SG4 run on YRu2Cd3 (P6/mmm), at 20 GPa finished: atomic volume = 17.2 Å³ per atom
r²SCAN run on Ta5Os (P4/mmm) finished: atomic volume = 17.3 Å³ per atom
HSE06 run on ScRhSnAl4 (P4/mmm) finished: atomic volume = 17.8 Å³ per atom
MACE-MPA-0 (machine-learned potential) run on Y2ScNi9 (R-3m), under an applied pressure of 1.5 GPa finished: atomic volume = 14.0 Å³ per atom
PBEsol run on NaCl3 (R-3m), +0.5% uniaxial strain along [1-100] finished: atomic volume = 29.2 Å³ per atom
r²SCAN run on ScZrP2 (R-3m), [0001] axis strained uniaxially by -2.4% finished: atomic volume = 18.4 Å³ per atom
PBEsol run on Ti6AgAu (Pm-3) finished: atomic volume = 16.1 Å³ per atom
r²SCAN run on Fe3Ni7 (C2/m), (001) plane strained biaxially by +1.5% finished: atomic volume = 11.1 Å³ per atom
LDA run on ordered Sn0.5Ge0.5S0.25Se0.75 (I4/mmm), under an applied pressure of 4 GPa finished: atomic volume = 21.5 Å³ per atom
PBEsol run on Ru2Ir3Co (Amm2) finished: atomic volume = 13.3 Å³ per atom
rVV10 run on Cu2Te (Cmcm), (010) plane strained biaxially by +2% finished: atomic volume = 20.7 Å³ per atom
r²SCAN run on K2MgZrSe3S (Pm) finished: atomic volume = 25.5 Å³ per atom
r²SCAN run on Ni2B (I4/mcm), [001] axis strained uniaxially by +1% finished: atomic volume = 8.6 Å³ per atom [experiment: unstrained Ni2B (I4/mcm): volume 8.82 Å³/atom (diffraction)]
PET-MAD-S 1.6 (machine-learned potential) run on Cu2B2S3Se (Pc), -1.5% uniaxial strain along [100] finished: atomic volume = 14.6 Å³ per atom
rev-vdW-DF2 run on Pd2S3 (R-3m) finished: atomic volume = 17.2 Å³ per atom
r²SCAN run on dhcp Pd finished: atomic volume = 15.0 Å³ per atom [experiment: Pd (Fm-3m): volume 14.75 Å³/atom (diffraction)]
PBEsol+D3(BJ) run on C2H6Zn (P21/c) finished: atomic volume = 8.6 Å³ per atom
r²SCAN+SOC run on La3AsS3 (P2_1/m) finished: atomic volume = 29.2 Å³ per atom
PBEsol run on Hf2Pb2C (R-3m) finished: atomic volume = 20.6 Å³ per atom
r²SCAN run on Re3P (I-4) finished: atomic volume = 13.9 Å³ per atom
HSE06 run on ordered Sr0.5Ca0.5B2C2 (P4/nbm) finished: atomic volume = 11.2 Å³ per atom
MACE-MPA-0 (machine-learned potential) run on Nb4MoGa (P4/mcc) finished: atomic volume = 17.7 Å³ per atom
rigid-ion Morse (force field) run on Ca2Ti2SnO8 (C2/m), [001] axis strained uniaxially by -1.5% finished: atomic volume = 13.1 Å³ per atom
PET-MAD-S 1.6+D3(BJ) (machine-learned potential) run on Ag2CdSnTeS2Se (Cm), [010] axis strained uniaxially by +1.2% finished: atomic volume = 27.0 Å³ per atom
r²SCAN run on Pb2GeTe3 (Immm) finished: atomic volume = 32.1 Å³ per atom
PBEsol run on AuNiSn (P-62m) finished: atomic volume = 16.5 Å³ per atom
PET-OMat-S (machine-learned potential) run on ilmenite-type ZnSiO3 finished: atomic volume = 9.3 Å³ per atom [experiment: ZnSiO3 (C2/c): volume 11.05 Å³/atom (diffraction)]
PET-OMat-S (machine-learned potential) run on Ru7Pt (Fmm2) finished: atomic volume = 14.0 Å³ per atom
EAM (force field) run on L10 PtFe (P4/mmm) (remark: not the ground state) finished: atomic volume = 12.8 Å³ per atom [experiment: volume 13.70 Å³/atom (diffraction)]
WC run on D03 Cu3Al, (110) plane strained biaxially by +1.5% finished: atomic volume = 12.2 Å³ per atom
Stillinger-Weber (force field) run on Cd3STe2 (Imm2), -2% biaxial strain in the (001) plane finished: atomic volume = 30.0 Å³ per atom
MACE-MPA-0 (machine-learned potential) run on Ca2ZnSO6 (R-3) finished: atomic volume = 10.5 Å³ per atom